Calculated properties

Pt replacing Ni (Pt_Ni) in MnFePdNi [P3m1, #156] (doped with 11.1% platinum) was studied in PBEsol (remark: doubtful), where its lattice parameter along the a axis equals 2.572 Å, its cell parameter along the c axis equals 8.184 Å, its ⟨d⟩ from the doped site to its 12 NNs equals 2.604 Å and its change in average atomic volume equals 1.349 %. Na3InP2 [P21/c, #14] was studied in r2SCAN, where its lattice parameter along the a axis equals 9.420 Å, its cell length b equals 7.328 Å, its cell parameter along the c axis equals 15.27 Å and its conventional unit-cell parameter β equals 92.56 degrees. Measurements on it find a = 9.401, b = 7.371, c = 15.358 Å (diffraction, on the paper's own axes).